According to HISS, a (100)-oriented film of PtTi2 (thickness: approx. 8 Å) has a work function φ of 3.69 eV.

At the AM05 level, tetragonal HfSc2Ge2 (P4/mbm, tetragonal) shows a mean density of states in a window of roughly ±0.2 eV centred on E_F of 0.913 states/eV per atom.

According to DFT (PBEsol), a Sr atom occupying a Ba lattice site (Sr_Ba) in cubic InPt4Ba (F-43m, cubic) (substitution level 1/4) has a length of lattice vector a of 7.702 angstrom, a mean distance between the dopant and its 16 nearest neighbours of 3.194 angstrom and a relative change in volume per atom of -0.849 %.

According to MACE-MPA-0 (machine-learned potential), the rhombohedral SnCdPb3S5 (11-20) surface (R3m, rhombohedral) (slab thickness = 4.1 Å) has a surface energy of 0.11 J/m².

At the DFT (PBEsol) level, the monoclinic ordered Cd0.25Zn0.75S0.75Te0.25 (010) surface (Cm, monoclinic) (slab thickness = 9.9 Å) shows a conduction band minimum below the vacuum level of 3.77 eV.

At the DFT (PBEsol) level, monoclinic ordered TaPtSi0.25Ge0.75 (Pm, monoclinic) shows a cell volume per atom of 15.5 Å3/atom.

According to DFT (r2SCAN), tetragonal Al2Ag2Ba (P4/nmm, tetragonal) has a mean density of states in a window of roughly ±0.2 eV centred on E_F of 0.628 states/eV per atom.

According to hybrid DFT (HSE06), the (110) surface of La2AuP2O (C2/m) (4.0 Å film) has a calculated minimum direct band gap of 2.027 eV.

At the DFT (r2SCAN) level, the (100) surface of Ti2NbZn (I4/mmm) (3.9 Å film) shows a surface energy of 1.88 J/m².

At the DFT (LDA) level, an Ag atom occupying a Hg lattice site (Ag_Hg) (site 1 of 3) in monoclinic ordered Cd0.625Hg0.375Se0.5Te0.5 (Pm, monoclinic) (substitution level 1/6) (remark: doubtful: it includes the strain energy of another functional's geometry) shows a substitution energy E_sub of 0.67 eV.

At the EAM (force field) level, cubic CuPt (Pm-3m, cubic) shows a cell volume per atom of 12.5 Å3/atom.

At the r2SCAN+rVV10 level, orthorhombic NbTa2Ti3Ge4 (Amm2, orthorhombic) (remark: doubtful: it includes the strain energy of another functional's geometry) shows an excess enthalpy over a mechanical mixture of Amm2 Ti3Ta3Ge4 and Amm2 Ti3Nb3Ge4 of -6.899 meV per atom.

At the HISS level, a free-standing 2D crystal of MoSTe shows an ionization energy of 5.68 eV.

At the DFT (LDA) level, a free-standing 2D crystal of monoclinic CdPb2O2I2 (C2/m, monoclinic) (1 monolayer) shows an ionization energy of 5.82 eV.

At the SOGGA11 level, the neutral Ni vacancy (V_Ni) in monoclinic NiSr2Ge2 (C2/m, monoclinic) (30-atom supercell, elemental reference states) (remark: doubtful: it includes the strain energy of another functional's geometry) shows a ΔE_f of 1.40 eV.

According to hybrid DFT (HSE06), a Cr atom occupying a vanadium lattice site (Cr_V) (site 1 of 3) in monoclinic V3TiO8 (Pm, monoclinic) (substitution level 1/6) (remark: doubtful) has a calculated largest E_g near the Fermi energy of 2.160 eV.

According to DFT (PBEsol), the (110) surface of W (Pm-3n) (11.6 Å film) has a work function φ of 4.75 eV. Measurements on W (Im-3m) find a work function of 5.26 eV (single crystal, (110) face).

According to r2SCAN+rVV10, the rhombohedral Al3Co2 (10-11) surface (R-3m, rhombohedral) (slab thickness = 4.7 Å) (remark: doubtful) has a spin polarisation in the vicinity of the Fermi level of 0.12 %.

According to HSE03, an Y atom occupying a La lattice site (Y_La) in tetragonal VLaO4 (I4_1/amd, tetragonal) (substitution level 1/8) has a calculated largest E_g near the Fermi energy of 4.304 eV and a calculated occupied-unoccupied gap of 4.304 eV. As measured, undoped VLaO4 (monoclinic monazite, P21/c) has a band gap of 3.4 eV (powder, 300 K, diffuse reflectance).

According to DFT (r2SCAN), the neutral Si vacancy (V_Si) (next to 3 C) in rhombohedral ordered Si3.5Ge1.5C2 (R3, rhombohedral) (42-atom supercell) has an avg. 1NN radial relaxation around the defect (+ outward, − inward) of 0.068 angstrom and a max. displacement of host atoms of 2.042 angstrom.

At the DFT (r2SCAN) level, a neutral Sb vacancy (site 5 of 5) in In7AlAs3Sb5 (P3m1) (48-atom cell) shows an avg. 1NN radial relaxation around the defect (+ outward, − inward) of -0.592 angstrom and a max. displacement of host atoms of 1.158 angstrom.

According to DFT (PBEsol), trigonal NiCa2C2 (P-3m1, trigonal) (remark: without LO-TO splitting) has a highest optical phonon frequency at Γ of 1449 cm^-1.

According to DFT (PBEsol), a F atom occupying a B lattice site (F_B) in orthorhombic NiB (Cmcm, orthorhombic) (substitution level 1/12) has a mean density of states in a window of roughly ±0.4 eV centred on E_F of 0.371 states/eV per atom.

According to SevenNet-0 (machine-learned potential), orthorhombic Pt3PdGe2 (Pmc2_1, orthorhombic) (remark: doubtful: it relaxed to a cell whose proportions differ from the given one's by over 8%) has a cell volume per atom of 15.9 Å3/atom.